Formula; Space group; System; Method; Result; measured
NaHF2; R-3m, no. 166; -; AFQMC on cohesion (with the RPA's size correction); "AFQMC atomization energy per atom 3.73 eV per atom; ratio of the correlation contribution to the total cohesive energy 30 %"; -
MnS2; P21/m, no. 11; -; PBE; "highest magnetic moment on any atom 2.53 Bohr magnetons; magnetic polarization J 0.00 T; abs(P(EF)) 0.0 %; energy of the lowest non-ferromagnetic order relative to the ferromagnetic state -41.7 meV per magnetic atom"; MnS2 (Pa-3): ordered moment 5 μB (for Mn, 4.2 K)
GaGeTe; P-3m1; -; HSE06; computed lowest direct bandgap 1.18 eV; -
Mg3N2; P-3m1; -; HSE06; formation energy from the elements -0.65 eV per atom; Mg3N2 (Ia-3): formation enthalpy -110.7 kcal/mol (from heat of explosion of lead azide-metal powder mixtures, explosion calorimetry)
Fe3O3Br2; Immm; -; r2SCAN+rVV10; net spin moment 0.00 μ_B/atom; -
ScPdAl; P-62m; -; r2SCAN; "volumetric mass density 5.63 g/cm³; formation energy ΔEcp relative to the most competing phases 18 meV per atom; cohesive energy 4.78 eV per atom; total DOS at the Fermi energy 0.75 per eV per atom"; -
NaMnCrF6; R3, no. 146; -; PBE; net spin moment 0.89 μ_B/atom; NaMnCrF6 (phase not stated): saturation moment per atom 0.67 μB (4.2 K)
Ca2Pb; Fm-3m, no. 225; -; PBE; net spin moment 0.00 μ_B/atom; -
Pb2CrO5; C2/m, no. 12; -; HSE06; computed lowest direct bandgap 3.01 eV; -
YMoO4; I41/a, no. 88; -; r2SCAN; formation energy from the elements -2.91 eV per atom; -
orthorhombic MnCoSi; Pnma; -; r2SCAN+rVV10; "volumetric mass density 6.61 g/cm³; formation energy ΔEcp relative to the most competing phases -4 meV per atom; cohesive energy 4.90 eV per atom; total DOS at the Fermi energy 0.23 per eV per atom"; -
Tl2O3; Pnma, no. 62; -; HSE06; computed lowest direct bandgap 0.75 eV; Tl2O3 (Ia-3): band gap 1.4 eV (degenerate n-type)
SrAu2Al2; P4/nmm; -; r2SCAN; mean atomic volume 21.2 A^3/atom; -
MnCo3B4; Pmm2, no. 25; -; r2SCAN; formation energy from the elements -0.28 eV per atom; -
MgCr2O2Cl4; P21/c, no. 14; -; r2SCAN+rVV10; computed lowest direct bandgap 1.77 eV; -
LuHfSbO6; P2, no. 3; -; an optimally tuned hybrid with spin-orbit coupling; computed energy gap 5.69 eV; -
CsAuGa; I-42m, no. 121; -; r2SCAN; formation energy from the elements -0.22 eV per atom; -
Na2CoS2; Ibam; transition: Néel; r2SCAN linear response, mean field; linear-response MFA antiferromagnetic transition temperature T_N 480 K; -
Mn2CoAs2; Ibam, no. 72; -; r2SCAN; "volumetric mass density 6.55 g/cm³; formation energy ΔEcp relative to the most competing phases 44 meV per atom; cohesive energy 3.72 eV per atom; total DOS at the Fermi energy 0.31 per eV per atom"; -
K2CuNiF6; I4/mmm, no. 139; -; r2SCAN; "volumetric mass density 4.04 g/cm³; formation energy ΔEcp relative to the most competing phases 14 meV per atom; cohesive energy 4.05 eV per atom"; -
GeBrCl; R-3, no. 148; -; r2SCAN+rVV10; "volumetric mass density 2.97 g/cm³; cohesive energy 3.00 eV per atom"; -
La4Mg2PdZn3; Immm, no. 71; -; r2SCAN; "volumetric mass density 5.69 g/cm³; formation energy ΔEcp relative to the most competing phases 32 meV per atom; cohesive energy 3.15 eV per atom; total DOS at the Fermi energy 0.90 per eV per atom"; -
La2ICl2; C2/m; gap: HSE06, wavelength: 589, thickness: 500; an independent-particle absorption spectrum (r2SCAN+rVV10, shifted to HSE06's gap); "computed energy of the absorption threshold above the fundamental gap 0.08 eV; polarization anisotropy of the absorption onset 0.07 eV; abs. coeff. (589 nm) 27.70 per μm; theoretical maximum solar cell efficiency for a film 500 nm thick 23.5 %; RI at 589 nm 2.22; Δn at 589 nm 0.916"; -
Os3As2P4; Pnnm; -; DD-r2SCANH with spin-orbit coupling; computed energy gap 1.02 eV; -
rock-salt ScSb; Fm-3m, no. 225; without spin polarization; r2SCAN; formation energy from the elements -1.12 eV per atom; ScSb (Fm-3m): formation enthalpy -224 kJ/mol (298 K, direct synthesis calorimetry)
NaHoF4; P3, no. 143; -; r2SCAN+rVV10; mean atomic volume 11.6 A^3/atom; -
Ni2In-type Rb2S; -; -; r2SCAN; r2SCAN electronic dielectric constant 3.52; -
TaB3; R-3m; -; r2SCAN; mean atomic volume 9.8 A^3/atom; -
Mg2TiGeO6; R3, no. 146; -; r2SCANh; net spin moment 0.00 μ_B/atom; -
CsAg2ICl2; P21/m, no. 11; -; r2SCAN; r2SCAN electronic dielectric constant 3.52; -
BaNiO2; Cmcm, no. 63; -; r2SCAN+U; computed energy gap 1.71 eV; -
Yb2FeAl3; R-3m, no. 166; -; r2SCAN; mean atomic volume 19.0 A^3/atom; -